Calculated properties

Within DFT-r2SCAN, monoclinic Ba$_{2}$CaUO$_{6}$ (space group P2$_{1}$/c) is found to have a r2SCAN phonon thermal conductivity in the a direction at 300 K from Boltzmann transport theory of 1.65 W/(m K), a phonon thermal conductivity along b at 300 K from r²SCAN Boltzmann transport calculations of 1.56 W/(m K), a c-axis lattice thermal conductivity at 300 K from the Boltzmann transport equation with r2SCAN of 1.53 W/(m K), a mean free path above which phonons carry half of the heat at 300 K (Boltzmann transport, r²SCAN) of 11.8 nm, a directionally averaged lattice thermal conductivity κ$_{l}$ at 300 K for a monoisotopic composition (Peierls–Boltzmann equation, r2SCAN) of 1.56 W/(m K) and a four-phonon contribution to the total scattering rate of heat-carrying phonons at 300 K (BTE, r2SCAN) of 22.2 %.
Within DFT-r2SCAN, tetragonal MgCd$_{4}$S$_{5}$ (space group I-4) is found to have a r2SCAN phonon thermal conductivity in the a direction at 300 K from Boltzmann transport theory of 8.31 W/(m K), a phonon thermal conductivity along b at 300 K from r²SCAN Boltzmann transport calculations of 8.31 W/(m K), a c-axis lattice thermal conductivity at 300 K from the Boltzmann transport equation with r2SCAN of 6.84 W/(m K), a mean free path above which phonons carry half of the heat at 300 K (Boltzmann transport, r²SCAN) of 228.2 nm, a directionally averaged lattice thermal conductivity κ$_{l}$ at 300 K for a monoisotopic composition (Peierls–Boltzmann equation, r2SCAN) of 7.99 W/(m K) and a four-phonon contribution to the total scattering rate of heat-carrying phonons at 300 K (BTE, r2SCAN) of 19.0 %.
Within r2SCAN+rVV10, CuMgInTe3 (space group Cm) is found to have a r2SCAN phonon thermal conductivity in the a direction at 300 K from Boltzmann transport theory of 5.74 W/(m K), a phonon thermal conductivity along b at 300 K from r²SCAN Boltzmann transport calculations of 7.20 W/(m K), a c-axis lattice thermal conductivity at 300 K from the Boltzmann transport equation with r2SCAN of 5.52 W/(m K), a mean free path above which phonons carry half of the heat at 300 K (Boltzmann transport, r²SCAN) of 113.0 nm, a directionally averaged lattice thermal conductivity κ$_{l}$ at 300 K for a monoisotopic composition (Peierls–Boltzmann equation, r2SCAN) of 6.29 W/(m K) and a four-phonon contribution to the total scattering rate of heat-carrying phonons at 300 K (BTE, r2SCAN) of 18.9 %.
wurtzite-derived Zn$_{2}$PN$_{3}$ was studied in DFT-r2SCAN, where its r2SCAN phonon thermal conductivity in the a direction at 300 K from Boltzmann transport theory equals 29.61 W/(m K), its phonon thermal conductivity along b at 300 K from r²SCAN Boltzmann transport calculations equals 26.88 W/(m K), its c-axis lattice thermal conductivity at 300 K from the Boltzmann transport equation with r2SCAN equals 33.73 W/(m K), its mean free path above which phonons carry half of the heat at 300 K (Boltzmann transport, r²SCAN) equals 335.0 nm, its directionally averaged lattice thermal conductivity κ$_{l}$ at 300 K for a monoisotopic composition (Peierls–Boltzmann equation, r2SCAN) equals 31.48 W/(m K) and its four-phonon contribution to the total scattering rate of heat-carrying phonons at 300 K (BTE, r2SCAN) equals 5.3 %.
Within DFT-r2SCAN, tetragonal Zn$_{2}$SnSiAs$_{4}$ (space group I-4) is found to have a r2SCAN phonon thermal conductivity in the a direction at 300 K from Boltzmann transport theory of 15.11 W/(m K), a phonon thermal conductivity along b at 300 K from r²SCAN Boltzmann transport calculations of 15.11 W/(m K), a c-axis lattice thermal conductivity at 300 K from the Boltzmann transport equation with r2SCAN of 14.60 W/(m K), a mean free path above which phonons carry half of the heat at 300 K (Boltzmann transport, r²SCAN) of 213.1 nm, a directionally averaged lattice thermal conductivity κ$_{l}$ at 300 K for a monoisotopic composition (Peierls–Boltzmann equation, r2SCAN) of 15.43 W/(m K) and a four-phonon contribution to the total scattering rate of heat-carrying phonons at 300 K (BTE, r2SCAN) of 9.0 %.
Within DFT-r2SCAN, orthorhombic Mg$_{4}$Te$_{3}$S (space group Pmm2) is found to have a r2SCAN phonon thermal conductivity in the a direction at 300 K from Boltzmann transport theory of 10.22 W/(m K), a phonon thermal conductivity along b at 300 K from r²SCAN Boltzmann transport calculations of 7.82 W/(m K), a c-axis lattice thermal conductivity at 300 K from the Boltzmann transport equation with r2SCAN of 7.62 W/(m K), a mean free path above which phonons carry half of the heat at 300 K (Boltzmann transport, r²SCAN) of 102.1 nm, a directionally averaged lattice thermal conductivity κ$_{l}$ at 300 K for a monoisotopic composition (Peierls–Boltzmann equation, r2SCAN) of 8.97 W/(m K) and a four-phonon contribution to the total scattering rate of heat-carrying phonons at 300 K (BTE, r2SCAN) of 12.9 %.
Within DFT-r2SCAN, monoclinic BaSrCe$_{2}$O$_{6}$ (space group P2$_{1}$/m) is found to have a r2SCAN phonon thermal conductivity in the a direction at 300 K from Boltzmann transport theory of 1.75 W/(m K), a phonon thermal conductivity along b at 300 K from r²SCAN Boltzmann transport calculations of 1.59 W/(m K), a c-axis lattice thermal conductivity at 300 K from the Boltzmann transport equation with r2SCAN of 1.45 W/(m K), a mean free path above which phonons carry half of the heat at 300 K (Boltzmann transport, r²SCAN) of 18.7 nm, a directionally averaged lattice thermal conductivity κ$_{l}$ at 300 K for a monoisotopic composition (Peierls–Boltzmann equation, r2SCAN) of 1.60 W/(m K) and a four-phonon contribution to the total scattering rate of heat-carrying phonons at 300 K (BTE, r2SCAN) of 27.4 %.
monoclinic AgZnInTe$_{3}$ (space group Cm) was studied in r2SCAN+rVV10, where its r2SCAN phonon thermal conductivity in the a direction at 300 K from Boltzmann transport theory equals 2.29 W/(m K), its phonon thermal conductivity along b at 300 K from r²SCAN Boltzmann transport calculations equals 2.70 W/(m K), its c-axis lattice thermal conductivity at 300 K from the Boltzmann transport equation with r2SCAN equals 2.16 W/(m K), its mean free path above which phonons carry half of the heat at 300 K (Boltzmann transport, r²SCAN) equals 73.4 nm, its directionally averaged lattice thermal conductivity κ$_{l}$ at 300 K for a monoisotopic composition (Peierls–Boltzmann equation, r2SCAN) equals 2.42 W/(m K) and its four-phonon contribution to the total scattering rate of heat-carrying phonons at 300 K (BTE, r2SCAN) equals 28.8 %.
Measurements on Y2SiO5 (C2/c) find a thermal conductivity of 4.4 W/(m K) (monoclinic C, single crystal). X2 phase Y$_{2}$SiO$_{5}$ was studied in DFT-r2SCAN, where its r2SCAN phonon thermal conductivity in the a direction at 300 K from Boltzmann transport theory equals 3.68 W/(m K), its phonon thermal conductivity along b at 300 K from r²SCAN Boltzmann transport calculations equals 3.95 W/(m K), its c-axis lattice thermal conductivity at 300 K from the Boltzmann transport equation with r2SCAN equals 3.64 W/(m K), its mean free path above which phonons carry half of the heat at 300 K (Boltzmann transport, r²SCAN) equals 27.8 nm, its directionally averaged lattice thermal conductivity κ$_{l}$ at 300 K for a monoisotopic composition (Peierls–Boltzmann equation, r2SCAN) equals 3.75 W/(m K) and its four-phonon contribution to the total scattering rate of heat-carrying phonons at 300 K (BTE, r2SCAN) equals 7.3 %.
Within DFT-r2SCAN, tetragonal MgZn$_{2}$BeO$_{4}$ (space group I-42m) is found to have a r2SCAN phonon thermal conductivity in the a direction at 300 K from Boltzmann transport theory of 30.18 W/(m K), a phonon thermal conductivity along b at 300 K from r²SCAN Boltzmann transport calculations of 30.18 W/(m K), a c-axis lattice thermal conductivity at 300 K from the Boltzmann transport equation with r2SCAN of 26.19 W/(m K), a mean free path above which phonons carry half of the heat at 300 K (Boltzmann transport, r²SCAN) of 82.5 nm, a directionally averaged lattice thermal conductivity κ$_{l}$ at 300 K for a monoisotopic composition (Peierls–Boltzmann equation, r2SCAN) of 31.29 W/(m K) and a four-phonon contribution to the total scattering rate of heat-carrying phonons at 300 K (BTE, r2SCAN) of 5.0 %.
Cs2Zr(BO3)2 (space group R-3m) was studied in DFT-r2SCAN, where its r2SCAN phonon thermal conductivity in the a direction at 300 K from Boltzmann transport theory equals 3.09 W/(m K), its phonon thermal conductivity along b at 300 K from r²SCAN Boltzmann transport calculations equals 3.09 W/(m K), its c-axis lattice thermal conductivity at 300 K from the Boltzmann transport equation with r2SCAN equals 1.03 W/(m K), its mean free path above which phonons carry half of the heat at 300 K (Boltzmann transport, r²SCAN) equals 5.5 nm, its directionally averaged lattice thermal conductivity κ$_{l}$ at 300 K for a monoisotopic composition (Peierls–Boltzmann equation, r2SCAN) equals 2.41 W/(m K) and its four-phonon contribution to the total scattering rate of heat-carrying phonons at 300 K (BTE, r2SCAN) equals 25.0 %.
tetragonal InO (space group I4/mmm) was studied in r2SCAN+rVV10, where its r2SCAN phonon thermal conductivity in the a direction at 300 K from Boltzmann transport theory equals 26.11 W/(m K), its phonon thermal conductivity along b at 300 K from r²SCAN Boltzmann transport calculations equals 26.11 W/(m K), its c-axis lattice thermal conductivity at 300 K from the Boltzmann transport equation with r2SCAN equals 20.66 W/(m K), its mean free path above which phonons carry half of the heat at 300 K (Boltzmann transport, r²SCAN) equals 117.2 nm, its directionally averaged lattice thermal conductivity κ$_{l}$ at 300 K for a monoisotopic composition (Peierls–Boltzmann equation, r2SCAN) equals 24.32 W/(m K) and its four-phonon contribution to the total scattering rate of heat-carrying phonons at 300 K (BTE, r2SCAN) equals 6.6 %.
rhombohedral LuBiTe$_{3}$ (space group R3m) was studied in r2SCAN+rVV10, where its r2SCAN phonon thermal conductivity in the a direction at 300 K from Boltzmann transport theory equals 2.86 W/(m K), its phonon thermal conductivity along b at 300 K from r²SCAN Boltzmann transport calculations equals 2.86 W/(m K), its c-axis lattice thermal conductivity at 300 K from the Boltzmann transport equation with r2SCAN equals 0.90 W/(m K), its mean free path above which phonons carry half of the heat at 300 K (Boltzmann transport, r²SCAN) equals 43.6 nm, its directionally averaged lattice thermal conductivity κ$_{l}$ at 300 K for a monoisotopic composition (Peierls–Boltzmann equation, r2SCAN) equals 2.22 W/(m K) and its four-phonon contribution to the total scattering rate of heat-carrying phonons at 300 K (BTE, r2SCAN) equals 6.7 %.
Experimentally, CuSbS2 (Pnma) has a thermal conductivity of 1.5 W/(m K) (300 K). chalcostibite CuSbS$_{2}$ was studied in r2SCAN+rVV10, where its r2SCAN phonon thermal conductivity in the a direction at 300 K from Boltzmann transport theory equals 3.45 W/(m K), its phonon thermal conductivity along b at 300 K from r²SCAN Boltzmann transport calculations equals 4.73 W/(m K), its c-axis lattice thermal conductivity at 300 K from the Boltzmann transport equation with r2SCAN equals 2.05 W/(m K), its mean free path above which phonons carry half of the heat at 300 K (Boltzmann transport, r²SCAN) equals 71.5 nm, its directionally averaged lattice thermal conductivity κ$_{l}$ at 300 K for a monoisotopic composition (Peierls–Boltzmann equation, r2SCAN) equals 3.43 W/(m K) and its four-phonon contribution to the total scattering rate of heat-carrying phonons at 300 K (BTE, r2SCAN) equals 15.5 %.
Within r2SCAN+rVV10, chalcopyrite BeSnAs$_{2}$ (space group I-42d) is found to have a r2SCAN phonon thermal conductivity in the a direction at 300 K from Boltzmann transport theory of 26.34 W/(m K), a phonon thermal conductivity along b at 300 K from r²SCAN Boltzmann transport calculations of 26.34 W/(m K), a c-axis lattice thermal conductivity at 300 K from the Boltzmann transport equation with r2SCAN of 23.02 W/(m K), a mean free path above which phonons carry half of the heat at 300 K (Boltzmann transport, r²SCAN) of 241.8 nm, a directionally averaged lattice thermal conductivity κ$_{l}$ at 300 K for a monoisotopic composition (Peierls–Boltzmann equation, r2SCAN) of 26.94 W/(m K) and a four-phonon contribution to the total scattering rate of heat-carrying phonons at 300 K (BTE, r2SCAN) of 7.6 %.
rhombohedral SrBiO$_{3}$ (space group R3) was studied in DFT-r2SCAN, where its r2SCAN phonon thermal conductivity in the a direction at 300 K from Boltzmann transport theory equals 2.49 W/(m K), its phonon thermal conductivity along b at 300 K from r²SCAN Boltzmann transport calculations equals 2.49 W/(m K), its c-axis lattice thermal conductivity at 300 K from the Boltzmann transport equation with r2SCAN equals 2.06 W/(m K), its mean free path above which phonons carry half of the heat at 300 K (Boltzmann transport, r²SCAN) equals 28.7 nm, its directionally averaged lattice thermal conductivity κ$_{l}$ at 300 K for a monoisotopic composition (Peierls–Boltzmann equation, r2SCAN) equals 2.35 W/(m K) and its four-phonon contribution to the total scattering rate of heat-carrying phonons at 300 K (BTE, r2SCAN) equals 8.9 %.